[DFT-PBE] Ca6N2SbAs [Fm-3m]: theoretical smallest direct gap = 0.562 eV
[DFT-HSE06] zinc-blende InP [F-43m]: theoretical smallest direct gap = 1.248 eV; vs experiment: band gap 1.34 eV (zincblende, 300 K, direct)
[HSE06@PBE] CdZn2Se3 [P3m1], P3m1-ordered, unlike-pair fraction 17%: theoretical smallest direct gap = 1.605 eV
[DFT-PBEsol] ScInNb2O8 [P2], +3% [001]/[010] shear strain: theoretical smallest direct gap = 3.383 eV
[mBJ] ScAl5N6 [R32]: theoretical smallest direct gap = 3.978 eV
[HSE06@PBE] SnSiO4 [Pc], uniaxial strain ε = +1% along [010]: theoretical smallest direct gap = 5.154 eV
[DFT-PBEsol] K2Ca2AsSb [P4mm]: theoretical smallest direct gap = 1.541 eV
[PBE0] PbZrO2Se [P4/mmm], at p = 3 GPa: theoretical smallest direct gap = 2.207 eV
[DFT-PBE] Zn2SSe [P-4m2], (110) in-plane biaxial strain of +0.75%: theoretical smallest direct gap = 1.414 eV
[DFT-PBEsol] GeSiAs2O [Cc], at the lattice parameters of GeSiSb2O: theoretical smallest direct gap = 1.172 eV
[rSCAN] HfOSe [F-43m]: theoretical smallest direct gap = 1.356 eV
[HSE06@PBE] PbSrHf2O6 [Amm2]: theoretical smallest direct gap = 5.009 eV
[DFT-HSE06] Mg2HfTiO6 [Fm-3m]: theoretical smallest direct gap = 2.549 eV
[HSEsol] TiSiN2O [Cc], on the lattice of GeSiN2O: theoretical smallest direct gap = 4.132 eV
[PBE0] beta-germanium nitride, relaxed from P63: theoretical smallest direct gap = 3.980 eV
[HSE06@PBE] 2H-molybdenum ditelluride [P63/mmc], (0001) in-plane biaxial strain of -1.5%: theoretical smallest direct gap = 1.562 eV; vs experiment: unstrained MoTe2 (P63/mmc): smallest direct gap 1.03 eV (room-temperature photoluminescence)
[DFT-PBEsol] hexagonal diamond silicon [P63/mmc]: theoretical smallest direct gap = 0.967 eV; vs experiment: Si (phase not stated): smallest direct gap 3.4 eV (4 K)
[LAK] W3MoO12 [P4/mmm]: theoretical smallest direct gap = 0.675 eV
[HSE03] Ba2ZrTiO6 [P4/mmm], at p = 16 GPa: theoretical smallest direct gap = 3.818 eV
[DFT-HSE06] CaHfS3 (calcium hafnium sulfide) [P3m1]: theoretical smallest direct gap = 2.356 eV
[optB88-vdW] zinc-blende SiGe [F-43m]: theoretical smallest direct gap = 1.457 eV
[DFT-HSE06] W2MoSi6 [C222], uniaxial strain ε = -1% along [001]: theoretical smallest direct gap = 0.939 eV
[DFT-PBE] Al5PAs2Sb2 [Cm], +2.4% uniaxial strain along [001]: theoretical smallest direct gap = 1.077 eV
[HSE06@PBE] In2SeS, ultrathin sheet, -1.2% equibiaxial in-plane strain: theoretical smallest direct gap = 2.750 eV